Calculated properties

FeAlF5 (Immm), (100) slab, 9.0 Å film by DFT (PBE) => surface energy per unit area 0.61 J m⁻²
MoSi3C4 (P3m1), neutral C vacancy defect (site 3 of 4), 32-atom cell by r2SCAN meta-GGA => average outward breathing displacement of the defect's nearest neighbours -0.128 Å, maximum atomic displacement in the host lattice 0.451 Å
Mn2P (P-62m) by DFT (PBE) => cell parameter a 6.071 Å, c lattice constant 3.259 Å; vs observed: a = 6.08, c = 3.45 Å (Fe2P type)
ordered Ta0.5Nb0.5C (P-6m2), (11-20) slab, 7.6 Å film by DFT (PBEsol) => E_vac − EF 3.88 eV
ordered Ga0.4Al0.6Sb (C2), (100) slab, 9.7 Å film by r²SCAN+rVV10 (remark: doubtful: it includes the strain energy of another functional's geometry) => surface energy per unit area 1.06 J m⁻²
L12 Ni3Fe (Pm-3m) by DFT (PBEsol) => cell parameter a 3.487 Å, ρ_calc 9.080 g/cc, ⟨dNN⟩ 2.466 Å, shortest nearest-neighbor distance 2.466 Å; vs observed: a = 3.545 Å (diffraction)
GaS (R-3m), sheet, 3 layers by rev-vdW-DF2 => electron affinity 4.21 eV
LiAc4HgGe2 (R-3m), Al atom occupying a Hg lattice site, 1 in 4 by r2SCAN meta-GGA (remark: doubtful: the cells may differ in a second way, such as a distortion that only some of them made, so their differences needn't come from the stated change) => energy of substitution 0.37 eV
VSe2 (P-3m1), 2D sheet, 1 layer by vdW-DF-cx (remark: not the ground state) => E_vac − EF 5.06 eV; vs observed: VSe2 (P-3m1): work function = 5 eV (film, 1 layer, 300 K, synchrotron photoemission)
ordered ZnS0.5Se0.5 (P-4m2), neutral Zn vacancy defect, 32-atom cell, from the pure elements by MACE-MPA-0+D3(BJ) (machine-learned potential) => formation energy E_f 2.83 eV
ZrCo2 (Fd-3m), neutral Co vacancy defect, 24-atom cell by DFT (PBEsol) => N(E) within ~0.4 eV of EF 1.281 states/eV per atom
GeSiCSn (P3m1) by PET-OMAD-S (machine-learned potential) => formation energy from the elements 0.36 eV atom⁻¹
rock-salt VC (Fm-3m), (001) surface, 16.5 Å film by r2SCAN meta-GGA => surface energy per unit area 1.35 J m⁻²; vs observed: VC (Fm-3m): mean surface energy = 1.35 J/m²
ordered Sn0.9Si0.1 (R3m), Al atom occupying a Sn lattice site (site 1 of 9), 11.1% Al by DFT (PBEsol) => cell parameter a 4.470 Å, c lattice constant 55.59 Å, average bond length at the dopant site (4 nearest neighbors) 2.637 Å, ΔV/V (per-atom volumes) -3.682 %
L21 Co2FeSi by r2SCAN meta-GGA (remark: doubtful) => N(E) within ~0.4 eV of EF 0.261 states/eV per atom, spin polarisation of the electronic states near the Fermi level 8.37 %
orthorhombic Cd2SnO4, (010) slab, 14.9 Å film by DFT (PBE) => calculated Eg (direct) 0.552 eV